Simulation summary

CdHSF (space group P63mc) by G0W0 with spin-orbit coupling => computed bandgap energy 3.59 eV
monoclinic neodymium iodate (space group P2₁/c) by HSE06 hybrid DFT (remark: 4f levels left out) => computed bandgap energy 4.91 eV
trigonal As2 Ge2 S5 (space group P-3m1) by HSE06 hybrid DFT => computed bandgap energy 0.86 eV
tetragonal Al1 Re1 Si1 (space group I4mm) by DFT (PBEsol) => computed bandgap energy 0.22 eV
trigonal Ge1 Mg63 N48 Zn8 (space group P3) by HSE06 hybrid DFT => computed bandgap energy 0.92 eV
tetragonal Ge1 La1 Sc1 (space group I4/mmm) by DFT (PBEsol) => computed bandgap energy 0.00 eV
trigonal In2 O6 Sc1 Ta1 (space group P312) by HSE06 hybrid DFT => computed bandgap energy 3.84 eV
LaBiAl2O6 (space group Cmc21) by an optimally tuned hybrid with spin-orbit coupling => computed bandgap energy 4.45 eV
tetragonal Ag2 Al1 B1 Se4 (space group I-4) by r²SCANh => computed bandgap energy 2.43 eV
monoclinic lithium tellurate (space group P2₁/c) by r²SCAN+rVV10 => computed bandgap energy 2.78 eV
triclinic Al15 O32 Sn8 Tl1 (space group P1) by r²SCANh => computed bandgap energy 3.10 eV
tetragonal Hf2 La2 O5 S2 (space group I4/mmm) by HSE06 hybrid DFT => computed bandgap energy 3.28 eV
Cs2Cd2O3 (space group C2/m) by G0W0 with spin-orbit coupling => computed bandgap energy 2.55 eV
InTa3S6 (space group P-62m) by r2SCAN meta-GGA => computed bandgap energy 0.00 eV
monoclinic Ag1 F6 Ge1 Na1 (space group P2₁/c) by HSE06 hybrid DFT => computed bandgap energy 4.78 eV
orthorhombic Cl1 Cr1 I1 (space group Pmmn) by r²SCAN+rVV10 => computed bandgap energy 1.34 eV
tetragonal B2 Cd2 Ge1 Ni5 (space group P4/mbm) by r2SCAN meta-GGA => computed bandgap energy 0.00 eV
cubic Bi4 O12 Ru3 (space group I-43d) by HSE06 hybrid DFT => computed bandgap energy 1.67 eV
monoclinic Cs1 Hf5 In12 Sc13 Se36 (space group P2/m) by r²SCAN+rVV10 => computed bandgap energy 0.63 eV
AgZnAl (space group P-3m1) by r2SCAN meta-GGA => computed bandgap energy 0.00 eV
orthorhombic Cs2 Ga1 K1 Sb2 (space group Ibam) by G0W0 with spin-orbit coupling => computed bandgap energy 1.62 eV
monoclinic Ba4 Ga2 O12 Te1 Ti1 (space group C2/m) by DD-r²SCANH with spin-orbit coupling => computed bandgap energy 3.50 eV
LaIn3Te6 (space group P4/ncc) by r²SCAN+rVV10 => computed bandgap energy 1.06 eV
tetragonal Gd1 O4 Pa1 (space group I4₁/amd) by HSE06 hybrid DFT => computed bandgap energy 4.44 eV
monoclinic Ga1 Ge1 N3 Zn1 (space group Cc) by HSE06 hybrid DFT => computed bandgap energy 3.24 eV [experiment: Ga1 Ge1 N3 Zn1 (alloy, P63mc): band gap = 3.03 eV (diffuse reflectance)]
triclinic Ca13 O48 Pb2 Tc2 Ti15 (space group P1) by r2SCAN meta-GGA => computed bandgap energy 0.98 eV
tetragonal Ba1 Ge1 Li2 Te4 (space group I-42m) by HSE06 hybrid DFT => computed bandgap energy 0.87 eV
tetragonal Ag1 Ga1 Mg2 Te4 (space group I-42m) by HSE06 hybrid DFT => computed bandgap energy 2.18 eV
orthorhombic tellurium trioxide (space group Cmcm) by HSE06 hybrid DFT => computed bandgap energy 2.65 eV [experiment: TeO3 (VF3-type rhombohedral (phase I, beta-TeO3), R-3c): band gap = 3.25 eV (powder)]
orthorhombic Ag2SO4 (space group Fddd) by HSE06 hybrid DFT => computed bandgap energy 3.10 eV [experiment: band gap = 3.86 eV (orthorhombic, powder, 300 K, UV-vis-NIR diffuse reflectance)]
rhombohedral gallium trifluoride (space group R-3c) by an optimally tuned hybrid with spin-orbit coupling => computed bandgap energy 10.93 eV [experiment: band gap = 9.8 eV]
orthorhombic Al1 Co2 Ge1 (space group Pmma) by r2SCAN meta-GGA => computed bandgap energy 0.00 eV